Calculated properties

formula; symmetry; case; theory; remark; result; experiment
orthorhombic MoWV2Si8; Cmm2; -; r2SCAN; -; ΔEf -0.39 eV per atom; -
orthorhombic In3Ag12Au; Pmmm; -0.8% uniaxial strain parallel to [010]; r2SCAN; -; "longest Ag–X distance (X = first-shell neighbor) 2.975 Å; average lateral strain 0.283 %"; -
rhombohedral MoV3O6; R3; -; HSE06; doubtful; max. atomic spin moment ms 2.200 μB; -
grattarolaite (Fe3PO7); R3m; (0001) biaxial strain, ε = +1.2%; LDA+U; not the ground state; computed band gap 1.64 eV; -
trigonal trimagnesium diantimonide; -; -; PBE; -; "c33 77.82 GPa; c44 14.19 GPa; νH 0.327; vL (polycrystal) 4.049 km/s; transverse acoustic velocity vT in polycrystalline form 2.054 km/s; θD from elastic constants 228.6 K"; longitudinal speed of sound = 3.79 km/s, transverse speed of sound = 1.98 km/s, Debye temperature = 241 K (single crystal, calorimetric, T^3 term of low-temperature heat capacity)
rhombohedral WHf4C5; R-3m; -; PBEsol; -; mean atomic volume 11.7 Å³ per atom; -
Hg2Zn2S3Se; P3m1; -; LDA; doubtful: it includes the strain energy of another functional's geometry; ΔEf -0.51 eV per atom; -
rhombohedral GaInN2; R-3m; P = 4 GPa; PBEsol; -; minimum optical phonon frequency ω_min at the Γ point (imaginary modes negative) 134.2 cm-1; -
monoclinic AlGaN2; Pm; -; PBEsol; -; mean atomic volume 8.9 Å³ per atom; -
rhombohedral MnMgSSe; R3m; -; r2SCAN; not the ground state; "hole effective mass (harmonic mean over directions) 0.607 m0; max. atomic spin moment ms 4.373 μB"; -
trigonal GaAlAs2; P3m1; -; PBE; doubtful; "⟨ε∞⟩ 11.96; static refractive index n(0) averaged over directions 3.458"; -
VNbO4; Pmmm; +1.5% biaxial strain in the (001) plane; PBE; -; mean atomic volume 11.4 Å³ per atom; -
rhombohedral In3TiO6; R3; -; PBEsol; -; "DOS near EF (about ±0.2 eV) 0.320 states/eV per atom; spin polarization near EF 38.66 %; shear modulus (VRH average) 54.50 GPa; VRH-averaged elastic modulus E 146.1 GPa; c11 269.1 GPa; c12 151.1 GPa"; -
tetragonal Al2IrRh; P4/mmm; -; PET-OMat-S (machine-learned potential); -; minimum optical phonon frequency ω_min at the Γ point (imaginary modes negative) 132.3 cm-1; -
Mg4ZrHfO8; C2/m; -; PBEsol; -; "density 5.016 g/cm^3; mean distance to the closest neighbouring atom 2.031 Å; lattice parameter a 10.68 Å; lattice parameter b 6.037 Å; c 6.276 Å; cell angle beta (conventional cell) 125.9 deg"; -
rhombohedral GaLu3O6; R3; -; MACE-MPA-0+D3(BJ) (machine-learned potential); -; "c44 73.33 GPa; νH 0.312; vL (polycrystal) 5.263 km/s; transverse acoustic velocity vT in polycrystalline form 2.749 km/s; θD from elastic constants 395.4 K"; -
orthorhombic V2Se5; Pbam; P = 10 GPa; PBEsol; -; mean atomic volume 19.0 Å³ per atom; -
trigonal MoZrN2; P-3m1; ordered P-3m1 structure with 62% unlike-atom pairs; SevenNet-l3i5 (machine-learned potential); -; mean atomic volume 11.4 Å³ per atom; -
Y2ScInN4; R3m; at 8 GPa; PBEsol; -; effective mass of electrons 0.35 m0; -
monoclinic TaZrSiGe; Pm; -; revPBE; -; DOS near EF (about ±0.2 eV) 0.472 states/eV per atom; -
orthorhombic Au2Ni2MnSr; Pnma; -; PBE; -; "lattice parameter a 12.29 Å; lattice parameter b 5.210 Å; c 7.147 Å"; -
rhombohedral MgHgPb3Te5; R3m; -; revPBE; -; mean atomic volume 33.5 Å³ per atom; -
CdCl2-type nickel dichloride; R-3m; (0001) biaxial strain, ε = -1.5%; MACE-MPA-0+D3(BJ) (machine-learned potential); without LO-TO splitting; top zone-centre optical mode 261 cm-1; -
EuIr2P2; P3221; -; PBE+U; -; ΔEf -0.93 eV per atom; -
trigonal Ga3InSe2S2; P3m1; +2% uniaxial strain parallel to [11-20]; LDA; -; hole effective mass (harmonic mean over directions) 0.199 m0; -
tetragonal SiGe3; P-4m2; (001) biaxial strain, ε = +1.2%; HSE06; -; computed minimum direct band gap 1.076 eV; -
orthorhombic ZrHfCr2N4; Cmmm; (001) biaxial strain, ε = -3%; PBE; -; "DOS near EF (about ±0.2 eV) 0.344 states/eV per atom; spin polarization near EF 10.19 %; max. atomic spin moment ms 2.624 μB; ΔE vs. the undeformed cell 33.39 meV per atom; average in-plane normal stress (+ tensile, − compressive) -17.18 GPa"; -
In2Ga2P3As; R3m; +1.5% uniaxial strain along [0001]; optB88-vdW; doubtful: the gap is so narrow that the bands may be crossed or inverted; computed minimum direct band gap 0.110 eV; -
GeSi11; Cm; -1.6% biaxial strain in the (001) plane; HSE06@PBE; -; computed minimum direct band gap 1.291 eV; -
orthorhombic BaTiO3 (barium titanium oxide); Amm2; +3% axial strain along [010] at fixed cross-section; PBEsol; -; "minimum optical phonon frequency ω_min at the Γ point (imaginary modes negative) -44.74 cm-1; ⟨ε∞⟩ 5.788; static refractive index n(0) averaged over directions 2.406"; "unstrained BaTiO3 (P4mm): electronic permittivity = 5.4; unstrained BaTiO3 (orthorhombic, Amm2): refractive index = 2.395 (at 589 nm, least principal value)"
tetragonal GaSb (gallium(III) antimonide); I-4m2; -2.25% uniaxial strain parallel to [110]; PBEsol; doubtful; ΔE vs. the undeformed cell 4.652 meV per atom; -
alpha-quartz silicon dioxide; P3221; (0001) biaxial strain, ε = +1.6%; PBE; without LO-TO splitting; top zone-centre optical mode 1141 cm-1; unstrained SiO2 (P3221): highest zone-centre phonon = 1157 cm⁻¹ (1.5 K, infrared reflectivity fit)